Simulation summary

1. δ-gallium(II) selenide (space group P6$_{3}$mc): HSE06+D3 a-axis length 3.763 Å, lattice parameter c 32.86 Å, D$_{calc}$ 4.903 g cm⁻³, mean NN distance 2.454 Å, minimum first-shell coordination distance d$_{min}$ of Se 2.458 Å, d$_{max}$ from Se to its first coordination shell 2.459 Å [experiment: a = 3.755, c = 31.99 Å (4-layer polytype, crystal structure determination); GaSe (hexagonal): density = 5.03 g/cm³ (300 K)]
2. Cd3SbCl3 (space group Pm): r²SCAN+D4 formation energy per atom -0.86 eV atom⁻¹
3. Li$_{2}$CaPbCl$_{6}$ (space group R3), +1.5% uniaxial strain along [0001]: DFT (LDA) calculated bandgap 4.03 eV
4. CdHg$_{2}$Zn$_{3}$Se$_{6}$ (space group Pmm2): GW (G0W0 from r²SCAN) calculated direct gap E$_{g}$,dir 1.018 eV, 50th-percentile optical transition energy 5.314 eV
5. MgZn6Se5Te2 (space group R3m): PET-OMAD-S (machine-learned potential) K$_{0}$ 54 GPa
6. Be$_{3}$Zn$_{3}$S$_{4}$Te$_{2}$ (space group P3m1): DFT-PBEsol K$_{0}$ 73 GPa
7. Sb4MnSe8 (space group R-3m): DFT-PBEsol V/N 24.9 A^3/atom
8. MnFe$_{2}$Pt$_{2}$Pd (space group P4/mmm): revTPSS (remark: doubtful: it includes the strain energy of another functional's geometry) formation energy per atom -0.19 eV atom⁻¹